When a gallium dopant on a silicon site (next to 2 Si, 3 Ti and 4 Zr) in orthorhombic ordered Zr0.5Ti0.5Si (space group Pmn21) (site fraction 1/16) is calculated with r2SCAN meta-GGA, the substitution energy is 0.5 eV.
As measured, TiO2 (Pbcn) has a = 4.531, b = 5.501, c = 4.906 Å (powder, on the paper's own axes). We ran DFT (PBE) on columbite TiO2 and found that its unit-cell edge length a is 4.583 Å, its length of lattice vector b is 5.575 Å and its length of lattice vector c is 4.931 Å.